Simulation summary

Calculations on Ni$_3$O$_4$ (C2/m) with r²SCAN+U yield a maximum on-site magnetic moment of 1.68 μB, a J$_s$ of 0.00 T, an absolute value of the spin polarization at E$_F$ of 100 % and an energy of the lowest non-ferromagnetic order relative to the ferromagnetic state of -40 meV per magnetic atom.
Calculations on Be$_{15}$FeO$_{16}$ (Cm) with r²SCAN+U yield a maximum on-site magnetic moment of 3.15 μB, a J$_s$ of 0.00 T and an energy of the lowest non-ferromagnetic order relative to the ferromagnetic state of -3 meV per magnetic atom.
Calculations on La$_2$NiO$_6$Ti (P$\bar{1}$) with r²SCAN+U yield a maximum on-site magnetic moment of 1.66 μB, a J$_s$ of 0.00 T and an energy of the lowest non-ferromagnetic order relative to the ferromagnetic state of -56 meV per magnetic atom. As measured, La2NiO6Ti (P21/c) has an ordered moment of 2.05 μB (for Ni, 1.5 K, neutron powder diffraction).
Calculations on Ba6O (R-3) with r²SCAN+rVV10 yield a maximum on-site magnetic moment of 0.03 μB, a J$_s$ of 0.03 T and an absolute value of the spin polarization at E$_F$ of 30 %.
With DFT-r2SCAN, we obtain for AsLiMn$_3$Te$_3$ (R3m) (remark: the magnetic order is undecided) a maximum on-site magnetic moment of 4.03 μB, a J$_s$ of 0.00 T, an absolute value of the spin polarization at E$_F$ of 0.00 % and an energy of the lowest non-ferromagnetic order relative to the ferromagnetic state of -1 meV per magnetic atom.
With DFT-r2SCAN, we obtain for O$_2$V (C2/m) a maximum on-site magnetic moment of 0.87 μB, a J$_s$ of 0.38 T and an energy of the lowest non-ferromagnetic order relative to the ferromagnetic state of 13 meV per magnetic atom.
With DFT-r2SCAN, we obtain for Cs4VSe4 (I41/acd) (remark: the magnetic order is undecided) a maximum on-site magnetic moment of 0.99 μB, a J$_s$ of 0.03 T and an energy of the lowest non-ferromagnetic order relative to the ferromagnetic state of 1 meV per magnetic atom.
With r²SCAN+U, we obtain for BaMn$_2$O$_3$ (Immm) a maximum on-site magnetic moment of 4.03 μB, a J$_s$ of 0.00 T and an energy of the lowest non-ferromagnetic order relative to the ferromagnetic state of -78.6 meV per magnetic atom. As measured, it has an ordered moment of 4.7 μB (for Mn, roughly, at 3 K, by neutron diffraction, on a powder).
With r²SCAN+U, we obtain for Ni(ClO4)Cl (C2/c) a maximum on-site magnetic moment of 1.71 μB, a J$_s$ of 0.00 T and an energy of the lowest non-ferromagnetic order relative to the ferromagnetic state of -1 meV per magnetic atom.
Calculations on MgFeH3 (Pm-3m) with DFT-r2SCAN yield a maximum on-site magnetic moment of 0.87 μB, a J$_s$ of 0.33 T, an absolute value of the spin polarization at E$_F$ of 100 % and an energy of the lowest non-ferromagnetic order relative to the ferromagnetic state of 43 meV per magnetic atom.
With r²SCAN+U, we obtain for La2Cu2O5 (Pbam) a maximum on-site magnetic moment of 0.64 μB and a J$_s$ of 0.00 T.
Calculations on ordered Hf$_{0.8}$Ti$_{0.2}$O (P31m) with r²SCAN+U yield a maximum on-site magnetic moment of 0.86 μB, a J$_s$ of 0.00 T and an energy of the lowest non-ferromagnetic order relative to the ferromagnetic state of -98 meV per magnetic atom.
With DFT-r2SCAN, we obtain for AlNiO$_2$ (C2/m) a maximum on-site magnetic moment of 0.85 μB, a J$_s$ of 0.00 T and an energy of the lowest non-ferromagnetic order relative to the ferromagnetic state of -18 meV per magnetic atom.
With r²SCAN+U, we obtain for Ba$_8$Fe$_7$GaO$_{28}$Si$_4$ (P2) (remark: the magnetic order is undecided) a maximum on-site magnetic moment of 3.71 μB, a J$_s$ of 0.08 T and an energy of the lowest non-ferromagnetic order relative to the ferromagnetic state of -144 meV per magnetic atom.
With DFT-r2SCAN, we obtain for Cr$_6$GaGe$_5$Tm (Pm) (remark: 4f moments left out) a maximum on-site magnetic moment of 2.80 μB, a J$_s$ of 0.00 T, an absolute value of the spin polarization at E$_F$ of 0.00 % and an energy of the lowest non-ferromagnetic order relative to the ferromagnetic state of -239 meV per magnetic atom.
With DFT-r2SCAN, we obtain for InNb$_2$O$_6$ (P4$_2$/mnm) (remark: the magnetic order is undecided) a maximum on-site magnetic moment of 0.23 μB, a J$_s$ of 0.11 T, an absolute value of the spin polarization at E$_F$ of 50 % and an energy of the lowest non-ferromagnetic order relative to the ferromagnetic state of 0.0 meV per magnetic atom.